Simulation summary

Formula, Space group, Case, experiment, Theory, Remark, Result
S2 Se2 Sn1 Ti1, P-3m1, "aluminum incorporated on the titanium sublattice, on 1 of 4 sublattice sites", -, LDA, doubtful: it includes the strain energy of another functional's geometry, substitutional energy 1.55 eV
Te1 Zn1, P6_422, "molybdenum incorporated on the zinc sublattice, on 1 of 12 sublattice sites", -, EV93, -, net spin magnetic moment per cell 2.002 Bohr magnetons; largest single-site spin moment (m_max) 1.720 Bohr magnetons
SrCa2Ga2, I4/mmm, -, -, PET-MAD-S 1.6 (machine-learned potential), -, compression modulus 32 GPa
orthorhombic PdSe2, Pbca, "zirconium incorporated on the palladium sublattice, on 1 of 8 sublattice sites", -, r²SCAN, -, length of lattice vector a 6.281 angstrom; cell parameter along the b axis 6.282 angstrom; unit-cell parameter c 6.278 angstrom; average bond length at the dopant site (6 nearest neighbors) 2.700 angstrom; volumetric strain based on volume per atom 2.141 %
rock-salt CrN, -, "(001) facet, 4.1 Å thick film", -, LDA, not the ground state; doubtful, electron work function 4.49 eV
Ca1 La1 N4, C2, "neutral native nitrogen interstitial, supercell size: 24 atoms, reference: pure elements", -, HSE06, doubtful: it includes the strain energy of another functional's geometry, formation enthalpy 1.68 eV
Ta8RuAlC6, P-6m2, -, -, revTPSS, -, density of states N(E) averaged over approximately EF ± 0.4 eV 0.354 states/eV per atom
Co5 Fe7 Ni2, P4/mmm, "aluminum incorporated on the cobalt sublattice (site 2 of 3), 10% Al doping", -, r²SCAN+rVV10, -, density of states N(E) averaged over approximately EF ± 0.4 eV 0.687 states/eV per atom; spin polarization near EF -60.30 %; net spin magnetic moment per cell 61.19 Bohr magnetons; largest single-site spin moment (m_max) 3.188 Bohr magnetons
ZnTaNbN4, Imma, -, -, PBEsol, -, D_calc 7.993 g/cm^3; average distance from each atom to its closest neighbor 2.051 angstrom; length of lattice vector a 6.146 angstrom; cell parameter along the b axis 6.148 angstrom; unit-cell parameter c 8.693 angstrom; average distance between Ta and its 6 nearest neighbours 2.086 angstrom
Cl6 K2 Nb1, P4/mnc, "neutral niobium monovacancy, supercell size: 36 atoms, reference: pure elements", -, r²SCAN+D3(BJ)-ATM, doubtful: it includes the strain energy of another functional's geometry, formation enthalpy 5.65 eV
Cu1 Ga1 Te2, P3m1, "(11-20) facet, 4.2 Å thick film", bulk Cu1 Ga1 Te2 (I-42d): band gap 1.2 eV, PBEsol, -, calculated band gap 1.65 eV
Nb5SiAs2, C2/c, "neutral Nb-on-As antisite, 32-atom cell", -, r²SCAN+D3(BJ)-ATM, -, density of states N(E) averaged over approximately EF ± 0.4 eV 0.527 states/eV per atom
CaAuPb2, P4/nmm, -, -, HSE06, -, calculated band gap 0.00 eV
ordered BaSe0.25Te0.75, Pmmm, "phosphorus incorporated on the tellurium sublattice (site 2 of 2), on 1 of 12 sublattice sites", -, HSE06, -, net spin magnetic moment per cell 1 Bohr magnetons; largest single-site spin moment (m_max) 0.308 Bohr magnetons
Ca2 Ga6 Y1, -, "(10-10)-oriented film, thickness ≈ 13 Å, indexed as {11-20} in the underlying hexagonal cell, Cd substituted for the outermost Ca", -, HSE06, -, calculated band gap 0.00 eV
Bi1 Te4 Tl5, C2/m, -, -, PBEsol, -, "modulus of rigidity (Hill average) 8.08 GPa; isotropic Young's modulus in the Voigt–Reuss–Hill (VRH) scheme 21.99 GPa; Poisson's ratio (Voigt–Reuss–Hill average) 0.361; longitudinal sound speed in the polycrystalline material 2.105 km/s; speed of sound (shear waves, polycrystal) 0.983 km/s"